Computed values

Formula & Symmetry & Case & Functional & Remark & Top optical phonon [cm⁻¹] & experiment \\
\hline
LiMgAuSn & F-43m & - & PBE & without LO-TO splitting & 335 & - \\
SnSrTi$_2$O$_6$ & P4/mmm, tetragonal & - & MACE-MPA-0+D3(BJ) (machine-learned potential) & without LO-TO splitting & 760 & - \\
SiGe$_7$ & P$\bar{4}$3m, cubic & - & r²SCAN & without LO-TO splitting & 388 & - \\
InI$_3$ & - & free-standing 2D crystal & PBE & without LO-TO splitting & 168 & - \\
h-BN & P63/mmc & +2.25% shear strain between [11-20] and [1-100] & optB88-vdW & without LO-TO splitting & 1367 & unstrained BN (hexagonal, AA' stacking, P63/mmc): highest zone-centre phonon = 1367 cm⁻¹ (infrared spectroscopy) \\
Cu$_4$NH & P$\bar{4}$3m, cubic & under biaxial strain of +2.4% in the (001) plane & PBE+D3(BJ) & without LO-TO splitting & 1388 & - \\
CaCrMoO6 & No. 149 & - & MACE-MPA-0 (machine-learned potential) & without LO-TO splitting & 680 & - \\
Si-II & - & under uniaxial strain of +4.5% in the [110] direction & SCAN & without LO-TO splitting & 310 & unstrained Si (diamond cubic, Fd-3m): highest zone-centre phonon = 520 cm⁻¹ (single crystal, micro-Raman) \\
SrCaFe$_2$O$_4$ & I4/mmm, tetragonal & - & SevenNet-0 (machine-learned potential) & without LO-TO splitting & 435 & - \\
TiW & Cmmm & +3.6% uniaxial strain along [001], other dimensions held & PBE & without LO-TO splitting & 209 & - \\
Sc3AlN4 & P-43m & +1.5% uniaxial strain along [110] & PBEsol & without LO-TO splitting & 627 & - \\
GeSiO$_4$ & C222$_1$, orthorhombic & under uniaxial strain of +1% in the [001] direction & PBEsol & without LO-TO splitting & 1097 & - \\
KLaZr$_2$O$_6$ & Pmm2, orthorhombic & - & SevenNet-0 (machine-learned potential) & without LO-TO splitting & 728 & - \\
cubic NiAs$_2$ & - & - & r²SCAN & without LO-TO splitting & 275 & - \\
γ-ZrH & P42/mmc & at 3 GPa & PET-OMat-S (machine-learned potential) & without LO-TO splitting & 1337 & - \\
TiIrO$_4$ & Cmmm, orthorhombic & uniaxially strained by +2% along [001], zero transverse strain & PBEsol & without LO-TO splitting & 748 & - \\
hcp Cd & - & under biaxial strain of -3% in the (10$\bar{1}$0) plane & PBEsol & without LO-TO splitting & 115 & - \\
Pt$_5$Ni$_3$Ge$_2$Si$_6$ & Pm, monoclinic & - & PET-OMat-S (machine-learned potential) & without LO-TO splitting & 426 & - \\
RbLiSe$_2$ & P6$_3$/mmc, hexagonal & - & PET-OMat-S (machine-learned potential) & without LO-TO splitting & 222 & - \\
RuCo$_2$Ni & P4/mmm, tetragonal & - & PET-OMat-S (machine-learned potential) & not the ground state; without LO-TO splitting & 235 & - \\
TaSe$_2$ & - & free-standing 2D crystal & PBEsol & without LO-TO splitting & 268 & - \\
W3AlC2 & P63/mmc & - & PET-OMat-S (machine-learned potential) & without LO-TO splitting & 640 & - \\
BO$_2$N & - & free-standing 2D crystal, -1% in-plane uniaxial strain perpendicular to the shortest lattice vector & rev-vdW-DF2 & without LO-TO splitting & 1279 & - \\
LiCa$_3$MgB$_3$N$_6$ & R$\bar{3}$m, rhombohedral & under biaxial strain of +2.4% in the (0001) plane & r²SCAN & without LO-TO splitting & 1762 & - \\
HfSiC$_2$ & Pm, monoclinic & - & PET-MAD-S 1.6 (machine-learned potential) & without LO-TO splitting & 900 & - \\
WTiO$_4$ & Cmmm, orthorhombic & - & PBEsol & without LO-TO splitting & 688 & - \\
LaRh$_5$ & P6/mmm, hexagonal & - & PET-OMat-S (machine-learned potential) & without LO-TO splitting & 239 & - \\
elpasolite K$_2$NaAlF$_6$ & - & +3% biaxial strain in (110), no Poisson relaxation & PBEsol & without LO-TO splitting & 563 & unstrained K2NaAlF6 (Fm-3m): highest zone-centre phonon = 590 cm⁻¹ (infrared band) \\
TmP & Fm$\bar{3}$m, cubic & - & PBEsol & without LO-TO splitting & 250 & - \\
FeVO$_4$ & Cmmm, orthorhombic & - & MACE-MPA-0 (machine-learned potential) & without LO-TO splitting & 683 & - \\
TiC & Fm-3m & on the lattice of VC & PET-OMAD-S (machine-learned potential) & without LO-TO splitting & 648 & - \\
AlB2-type BaGa$_2$ & - & - & PET-OMat-S (machine-learned potential) & without LO-TO splitting & 179 & - \\